compound & space group & case & functional & volume [Å³/atom] & expt. \\
\hline
rocksalt PbSe & Fm$\bar{3}$m, No. 225 & 4 GPa & PET-OMAD-S (machine-learned potential) & 26.5 & PbSe (Fm-3m) at ambient pressure: volume 28.71 Å³/atom (diffraction) \\